DFT results

Crystal & Space group & System & Functional & Remark & Result & measured \\
\hline
cubic perovskite cesium lead trifluoride & - & - & PET-MAD-S 1.6 (machine-learned potential) & - & volume 23 Å³/atom & volume = 22.12 Å³/atom (diffraction) \\
BaPbTi2O6 & Pmm2 & m/n superlattice, m = 1, n = 1 & GGA-PBEsol & - & hole mass (harmonic mean over directions) 0.596 m_e & - \\
low-cristobalite AlPO4 & C2221 & - & GGA-PBE & - & electron effective mass 0.52 m_e & - \\
BiAlO3 & R3m & - & LDA & - & computed band gap 2.2 eV & - \\
MnSSe & P2/m & - & rev-vdW-DF2 & - & volume 18 Å³/atom & - \\
ordered Mo0.5W0.5GeSi & P4mm & m/n superlattice, m = 1, n = 1 & LDA & - & formation energy -0.3 eV/atom & - \\
Al2AsPS4Se4 & P-4 & m/n superlattice, m = 2, n = 2 & LDA & - & electron effective mass 0.99 m_e & - \\
CsLuScCAs & P4mm & 1 + 1 superlattice & PET-OMAD-S (machine-learned potential) & - & shear modulus (Hill average) 10.08 GPa; Young's modulus (Hill average) 27.33 GPa; elastic constant C11 67.66 GPa; elastic constant C12 42.70 GPa; elastic constant C13 13.73 GPa; elastic constant C33 36.61 GPa & - \\
MoTe2 (molybdenum ditelluride) & - & two-dimensional crystal & rev-vdW-DF2 & - & electron affinity 4.0 eV & - \\
AsSbSe2Te & - & sheet, two layers, turned 180°, Se over Te & PBE+D3(BJ) & - & lattice constant a 3.955 Å; mean distance to the nearest neighbour 2.771 Å; height between the outermost atoms 16.52 Å; spacing of the two layers' centres 9.574 Å & - \\
TiSnO4 & P-421m & 4 + 4 superlattice & MACE-MPA-0 (machine-learned potential) & - & volume 12 Å³/atom & - \\
Bi2Te3 (bismuth(III) telluride) & - & two-dimensional crystal, double layer, interlayer rotation 180°, Te–Te eclipsed across the interface & r²SCAN+D3(BJ) & - & electron affinity 4.2 eV & - \\
ordered Cd0.5Zn0.5Te0.25Se0.5S0.25 & R3m & m/n superlattice, m = 1, n = 1 & GGA-PBEsol & - & hole mass (harmonic mean over directions) 0.169 m_e & - \\
SnO2 (stannic oxide) & - & two-dimensional crystal, bilayer, parallel stacking, O over O & HSEsol & - & computed band gap 3.9 eV & - \\
GeScSbSe4 & - & two-dimensional crystal & LDA & doubtful & ionization potential 5.2 eV & - \\
HfSSe & - & two-dimensional crystal, parallel bilayer, S-on-Hf stacking & PBE0@PBE & doubtful & ionization potential 6.5 eV & - \\